Simulation summary

Compound  Space group  System  Theory  Volume [Å³ per atom]  lab value
triclinic Al$_3$C$_2$  P$\bar{1}$, no. 2  non-spin-polarized  r2SCAN  12.1  -
Li12MnO7  C2  -  r²SCAN+U  8.7  -
trigonal AlTiNS$_2$  P$\bar{3}$m1, no. 164  -  r²SCAN+rVV10  15.2  -
cubic CoNi$_6$Zn  Fm$\bar{3}$m, no. 225  -  PBEsol  10.6  -
monoclinic SnSb$_2$O$_7$  P2$_1$/c, no. 14  -  r²SCAN+rVV10  11.6  -
HgNbSe3  P1  -  r²SCAN+rVV10  26.3  -
tetragonal ScCo$_2$Sn  P4/mmm, no. 123  -  r2SCAN  15.0  ScCo2Sn (Fm-3m): volume = 14.81 Å³/atom (diffraction)
monoclinic AgGaNb$_2$S$_5$  P2$_1$/m, no. 11  -  r²SCAN+rVV10  19.1  -
tetragonal ZrFe$_2$Co$_2$Al$_8$  P4/nmm, no. 129  -  r2SCAN  13.9  -
tetragonal Mn$_3$RuSi  P4/nmm, no. 129  -  r2SCAN  13.4  -
RuIrO5  C2/m  -  r²SCAN+rVV10  11.1  -
monoclinic ZnCO$_3$·5H$_2$O  P2$_1$/c, no. 14  -  r²SCAN+rVV10  8.2  -
triclinic Ca$_5$Zr$_3$Ge$_6$SiTeO$_{28}$  P1, no. 1  -  r2SCAN  10.8  -
triclinic EuYBiAuO$_6$  P1, no. 1  -  r2SCAN  14.4  -
LiBSe2O8  P-4  -  r2SCAN  13.0  -
orthorhombic ScFeAl  Imma, no. 74  -  PBEsol  15.3  -